First-principles data

With PBEsol+D3(BJ)-ATM, we obtain for Ti2CO2 (I4/mmm) (at 6 GPa) a theoretical energy gap of 0.00 eV.
Calculations on ScYN2 (R-3m) with DFT-r2SCAN yield a unit cell dimension a of 3.330 Å, a unit-cell parameter c of 32.61 Å, a density ρ of 5.149 g cm⁻³ and an average nearest-neighbor distance of 2.343 Å.
With DFT-PBEsol, we obtain for MgMn4O8 (R-3m) (no spin) a unit cell dimension a of 5.406 Å, a unit-cell parameter c of 15.21 Å, a density ρ of 4.815 g cm⁻³ and an average nearest-neighbor distance of 1.906 Å.
With AM05, we obtain for SrTiN2 (P4/nmm) (at 20 GPa) a theoretical energy gap of 0.51 eV. In the lab, SrTiN2 (P4/nmm) at ambient pressure shows a band gap of 1.63 eV (polycrystal, optical absorption edge).
Calculations on L12-ordered Fe3Au with DFT-PBEsol yield a magnetic moment of 1.89 μB per atom.
Calculations on 4H-silicon carbide (started as P63mc) with non-SCC DFTB (tight binding) yield a relative total energy (R3m phase taken as zero) of 4.00 meV per atom.
With PET-MAD-S 1.6 (machine-learned potential), we obtain for TiAlAs (Fdd2) (+3.6% biaxial strain in the (001) plane) an energy relative to the unstrained structure of 33.87 meV per atom and a mean in-plane stress σ∥ (positive = tensile) of 8.873 GPa.
Calculations on Ru3Ir (Imm2) with DFT-PBEsol yield a maximum first-shell Ru–neighbour separation r_max of 2.703 Å.
With DFT-PBE, we obtain for a freestanding sheet of VSeTe (on the lattice of MoSeTe) a minimum optical phonon frequency ω_min at the Γ point (imaginary modes negative) of 102.1 cm-1.
With DFT-r2SCAN, we obtain for a sheet of CrMoO6 (+1% biaxial strain in its plane) (remark: doubtful) an ionization potential (IP) of 9.16 eV.
With PET-OMAD-S (machine-learned potential), we obtain for Pb2CGe (R3m) (remark: without LO-TO splitting) a highest-frequency Γ mode without LO–TO splitting of 441 cm-1.
Calculations on Sr2ScNbO6 (Amm2) with DFT (LDA) yield an electron effective mass of 0.91 m0.
Calculations on VRhCd2 (Fm-3m) with DFT-r2SCAN (remark: doubtful) yield a density of states N(E) averaged over approximately EF ± 0.2 eV of 1.274 states/eV per atom and an average vF of 1.299 10⁵ m/s.
Calculations on Zr2CrB2 (P4/mbm) with DFT-PBE (remark: not the ground state) yield a formation energy of -0.50 eV per atom.
With PET-OMat-S (machine-learned potential), we obtain for NbSi2C3 (I-4m2) a minimum optical phonon frequency ω_min at the Γ point (imaginary modes negative) of 167.9 cm-1.
Calculations on NiPS3 (C2/m) (+6.75% shear strain between [100] and [010]) with PBE+D3(BJ) yield a hole conductivity effective mass (directional harmonic mean) of 0.821 m0, a highest spin moment of any atom of 1.074 μB, an energy relative to the unstrained structure of 13.75 meV per atom and a τ of 3.675 GPa. Experimentally, unstrained NiPS3 (monoclinic layered honeycomb, C2/m) has an ordered moment of 1.05 μB (for Ni, quoted from earlier experiment).